DFT results

cubic KBH4 (F-43m), +1% uniaxial strain along [110] | DFT (PBE) (remark: without LO-TO splitting) | ω_max(Γ) 2345 cm-1 [expt.: unstrained KBH4 (rock salt type, face-centred cubic, Fm-3m): highest zone-centre phonon = 2305 cm⁻¹ (powder, Raman spectroscopy)]
NbTaLi2S6 (R-3) | SevenNet-l3i5 (machine-learned potential) (remark: without LO-TO splitting) | ω_max(Γ) 429 cm-1
Ni5Co3Si8 (Pm) | SevenNet-l3i5 (machine-learned potential) (remark: without LO-TO splitting) | ω_max(Γ) 410 cm-1
Ni2PAs (P-6m2), +3% biaxial strain in the (0001) plane, other dimensions held | DFT-LDA (remark: without LO-TO splitting) | ω_max(Γ) 313 cm-1
cubic TiSrO3, -0.5% biaxial strain in the (001) plane | DFT (PBE) (remark: without LO-TO splitting) | ω_max(Γ) 519 cm-1 [expt.: unstrained TiSrO3 (cubic perovskite, Pm-3m): highest zone-centre phonon = 544 cm⁻¹ (single crystal, 300 K, infrared ellipsometry)]
NbVAg2O6 (Fm-3m), on the lattice of Na2VNbO6 | DFT (PBEsol) (remark: without LO-TO splitting) | ω_max(Γ) 914 cm-1
trigonal Se (P3_221) | DFT-LDA (remark: without LO-TO splitting) | ω_max(Γ) 198 cm-1 [expt.: highest zone-centre phonon = 237 cm⁻¹ (Raman-active A1 mode)]
Ge2Si (I-4m2), -1% biaxial strain in the (001) plane | DFT (r2SCAN) (remark: without LO-TO splitting) | ω_max(Γ) 413 cm-1
HgCdMgSe3 (P3m1) | PBEsol+D3(BJ) (remark: without LO-TO splitting) | ω_max(Γ) 292 cm-1
BiSbI6, two-dimensional structure, -0.8% biaxial strain in its plane | SevenNet-l3i5+D3(BJ) (machine-learned potential) (remark: without LO-TO splitting) | ω_max(Γ) 146 cm-1
dhcp Al (P6_3/mmc), +3% biaxial strain in the (0001) plane | PET-OMat-S (machine-learned potential) (remark: without LO-TO splitting) | ω_max(Γ) 309 cm-1
LiAg2SbI6 (P4/m) | PBE+D3(BJ) (remark: without LO-TO splitting) | ω_max(Γ) 243 cm-1
hexagonal ZnSe, -2% biaxial strain in the (0001) plane | DFT (PBE) (remark: without LO-TO splitting) | ω_max(Γ) 209 cm-1 [expt.: unstrained ZnSe (zinc blende, F-43m): highest zone-centre phonon = 205 cm⁻¹ (powder, 300 K, Raman scattering)]
InGa2BSb4 (Pmm2) | PET-OMat-S (machine-learned potential) (remark: without LO-TO splitting) | ω_max(Γ) 450 cm-1
SnSi3C4 (P-43m), -1.2% uniaxial strain along [111] | DFT-LDA (remark: without LO-TO splitting) | ω_max(Γ) 809 cm-1
Al2CoCu (P4/mmm) | PET-OMat-S (machine-learned potential) (remark: without LO-TO splitting) | ω_max(Γ) 354 cm-1
Al2PSb (R3m) | SevenNet-l3i5+D3(BJ) (machine-learned potential) (remark: without LO-TO splitting) | ω_max(Γ) 395 cm-1
V3HfO8 (Cmmm) | PET-OMat-S (machine-learned potential) (remark: without LO-TO splitting) | ω_max(Γ) 778 cm-1
CsCl-type RuAl | DFT-LDA (remark: without LO-TO splitting) | ω_max(Γ) 326 cm-1
hcp Cu (P63/mmc) | MACE-MPA-0 (machine-learned potential) (remark: without LO-TO splitting) | ω_max(Γ) 236 cm-1
MgBe3O4 (Pm) | DFT-LDA (remark: without LO-TO splitting) | ω_max(Γ) 934 cm-1
cubic V3Si, +1% biaxial strain in the (111) plane | DFT-LDA (remark: without LO-TO splitting) | ω_max(Γ) 358 cm-1
zinc-blende InP | DFT (r2SCAN) (remark: without LO-TO splitting) | ω_max(Γ) 296 cm-1 [expt.: highest zone-centre phonon = 308.2 cm⁻¹ (zincblende, 4.2 K, quoted from earlier work)]
B2AsSb (P-4m2), -2% biaxial strain in the (001) plane | WC (remark: without LO-TO splitting) | ω_max(Γ) 695 cm-1